When Si (Fd-3m) is measured, the electronic permittivity is 11.7 (from n squared). We ran DFT-r2SCAN on open-framework Si (Si24) in Cmcm, #63 and found that its ε_elec from r2SCAN is 11.38.

When Ti2O3 (R-3c) is measured, the band gap is 0.1 eV (α, approximate value). When α-Ti2O3 is calculated with DFT-HSE06, the theoretical bandgap is 0.41 eV.

We ran DFT-r2SCAN on TlIn30TcO32 in P4mm (remark: the magnetic order is undecided) and found that its maximum atomic magnetic moment μ_max is 2.09 μ_B, its saturation magnetic polarisation Js is 0.04 T and its lowest energy among non-FM spin configurations, referenced to FM is 0.0 meV per magnetic atom.

When Mo6Zn3GeN2 in R32 is calculated with DFT-r2SCAN, the cell volume per atom is 13.0 Å³/atom.

We ran DFT-r2SCAN on Ni6GeSi2 in P-62m, #189 and found that its cell volume per atom is 11.0 Å³/atom.

We ran r2SCAN+rVV10 on a neutral Te vacancy in Ba4SiTe2 in I-42d and found that its vacancy-induced change in total magnetic moment is 0.00 μ_B.

We ran DFT-r2SCAN on MoNiB in Pnma, #62 and found that its bulk modulus K is 310 GPa.

We ran r2SCAN+rVV10 on a (201)-oriented surface of Zn4ScTe6 in C2/m, #12 and found that its surface energy σ is 0.38 J/m2.

We ran DFT-r2SCAN on Zr15MoO6N18 in R3, #146 and found that its cell volume per atom is 13.0 Å³/atom.

When Ca4Y2InO4 in I4/mmm, #139 is calculated with DFT-r2SCAN, the cell volume per atom is 17.7 Å³/atom.

When alpha-Ga4GeO8 is calculated with DD-RSH-CAM with spin-orbit coupling, the theoretical bandgap difference (lowest direct − fundamental, DD-RSH-CAM) is 0.02 eV.

When RbBr3 in Pnma, #62 is calculated with r2SCAN+rVV10, the theoretical density is 3.97 g/cm³, the energy above the convex hull of competing phases is -47 meV per atom and the cohesive energy is 2.38 eV per atom.

In experiments on YNbO4 (β-fergusonite, C2/c), the density is 5.57 g/cm³ (calculated from cell). We ran DFT-r2SCAN on YNbO4 in I41/amd and found that its theoretical density is 4.66 g/cm³, its energy above the convex hull of competing phases is 120 meV per atom and its cohesive energy is 6.98 eV per atom.

We ran r2SCAN+U on Fe2W2MoO12 in P21/c and found that its theoretical bandgap is 2.98 eV.

When KBaMg3As3 in P4/nmm, #129 is calculated with r2SCAN+rVV10, the surface energy weighted by Wulff facet area fractions is 0.46 J/m2, the fractional area of the dominant set of symmetry-equivalent faces on the Wulff polyhedron is 54 %, the flatness of the Wulff construction is 3.31, the elongation of the equilibrium crystal shape is 1, the sphericity of the Wulff shape is 0.74 and the energy of formation for a particle 5 nanometres in size is -0.894 eV per atom.

We ran DFT-r2SCAN on a (0001)-oriented surface of BiTiRuO6 in P312, #149 and found that its ionization energy is 4.99 eV.

When Ca2Sn3GeP4 in R-3m, #166 is calculated with DFT-r2SCAN, the cell volume per atom is 23.8 Å³/atom.

When the (10-10) surface of TaV2ZnC2 in P63/mmc is calculated with DFT-r2SCAN, the surface energy σ is 1.96 J/m2.

When Ca8(OH)14Te·H2O in P1, #1 is calculated with r2SCAN+rVV10, the theoretical density is 2.47 g/cm³, the energy above the convex hull of competing phases is 37 meV per atom and the cohesive energy is 4.44 eV per atom.

We ran DFT-r2SCAN on VCr2B4 in Immm, #71 and found that its cell volume per atom is 8.2 Å³/atom.

In experiments on GaSe (P-6m2), the formation enthalpy is -159 kJ/mol, or -0.824 eV/atom (298 K). When GaSe in C2/m, #12 is calculated with r2SCAN+rVV10, the formation energy is -0.66 eV per atom.

We ran DFT-r2SCAN on Ta2NbB6 in P-3m1 and found that its net magnetization is 0.00 μB per atom.

When a (100)-oriented surface of MnCoPtSn in P4/nmm, #129 is calculated with DFT-r2SCAN, the Ead of O using r²SCAN is 0.24 eV.

We ran DFT-r2SCAN on SrCdHf2O6 in Pmc21, #26 and found that its bulk modulus K is 174 GPa.

When Li2Mg3Ni2AlO8 in P-1, #2 is calculated with r2SCAN+U, the bulk modulus K is 164 GPa.

We ran DFT-HSE06 on Ca2PbO4 in Pbam, #55 and found that its theoretical minimum direct band gap is 3.03 eV.

Measurements on Bi2Ti4O11 (C2/c) find a density of 6.1 g/cm³ (single crystal, pycnometric). When β-Bi2Ti4O11 is calculated with DFT-r2SCAN, the theoretical density is 6.29 g/cm³, the energy above the convex hull of competing phases is -2 meV per atom and the cohesive energy is 5.96 eV per atom.

We ran a learned potential, on slabs that it relaxed and DFT didn't on SrRh3O6 in C2/m (face: (1 5 0)) and found that its area-weighted surface energy of the Wulff shape (MLIP-relaxed slabs, no DFT relaxation) is 1.04 J/m2, its Wulff area fraction of the main facet family from slabs relaxed with a machine-learning potential but not with DFT is 53 %, its flatness of the Wulff construction from slabs optimized with a machine-learned interatomic potential and not with DFT is 2.49, its Wulff shape elongation (MLIP-relaxed slabs, no DFT relaxation) is 1.02 and its sphericity of the equilibrium crystal shape from slabs relaxed with a machine-learning potential rather than DFT is 0.80.

We ran DFT-r2SCAN on La2YThN4 in R-3m, #166 and found that its bulk modulus K is 148 GPa.

When Ga2Ge2O7 in Fd-3m is calculated with DFT-PBEsol, the G is 63 GPa and the Young's modulus is 174 GPa.

When CaYNiTaO6 in Pc, #7 is calculated with r2SCAN+U, the theoretical density is 6.59 g/cm³ and the energy above the convex hull of competing phases is 5 meV per atom.

We ran DFT-r2SCAN on Cs2MgI2Br2 in I4/mmm, #139 and found that its net magnetization is 0.00 μB per atom.